Q: What does DFT-r2SCAN give for CuAu-ordered In0.5Ga0.5Sb?
A: The bulk modulus B_0 is 47 GPa.

Q: What does PET-OMat-S (machine-learned potential) give for Sc3Fe2Au (space group P4/mmm)?
A: The bulk modulus B_0 is 103 GPa.

Task: estimate the DFT-PBEsol result for RuCo3Si8 (space group Cmmm).
Answer: bulk modulus B_0 193 GPa

Task: estimate the DFT-PBEsol result for La4AsSe7 (space group P-4m2) (lattice fixed to that of La4AsTe7).
Answer: bulk modulus B_0 30 GPa

Q: What does SevenNet-l3i5 (machine-learned potential) give for La2InTe (space group R-3m) (remark: doubtful: it relaxed to a cell whose proportions differ from the given one's by over 8%)?
A: The bulk modulus B_0 is 36 GPa.

Q: What does DFT-r2SCAN give for BaRa2Ga3Si3H3 (space group R3) (lattice fixed to that of BaRa2Al3Si3H3)?
A: The bulk modulus B_0 is 46 GPa.

Q: What does DFT-r2SCAN give for ZrPd5In (space group P4/mmm)?
A: The bulk modulus B_0 is 145 GPa.

Task: estimate the DFT-r2SCAN result for FeCoMn (space group Pnma).
Answer: bulk modulus B_0 313 GPa

Task: estimate the PET-OMat-S (machine-learned potential) result for LaYNi4Si4 (space group Cmmm).
Answer: bulk modulus B_0 126 GPa

Q: What does PET-OMat-S (machine-learned potential) give for CoNi2Sn3 (space group P-3m1) (lattice fixed to that of CoNi2Al3)?
A: The bulk modulus B_0 is 456 GPa.

Task: estimate the DFT-r2SCAN result for ordered In0.75Ga0.25As0.5Sb0.5 (space group Pmm2).
Answer: bulk modulus B_0 53 GPa

Task: estimate the DFT-PBEsol result for 211 MAX phase Ta2AlC.
Answer: bulk modulus B_0 207 GPa
Experiment gives it a bulk modulus of 251 GPa (by compression in a diamond-anvil cell).